DFT results

According to optB88-vdW, ordered WVGe1.5Si2.5 in #6 has an atomic volume of 14.3 Å³ per atom.

According to GFN1-xTB (tight binding), ordered In0.25Ga0.75N in #8 ((100) in-plane biaxial strain of -1%) has an atomic volume of 13.7 Å³ per atom.

At the DFT (LDA) level, rock-salt ZnTe shows an atomic volume of 22.1 Å³ per atom. Experiment gives ZnTe (F-43m) a volume of 28.08 Å³/atom (diffraction).

At the DFT (r2SCAN) level, ordered Ge0.125Si0.875 in #6 shows an atomic volume of 20.4 Å³ per atom.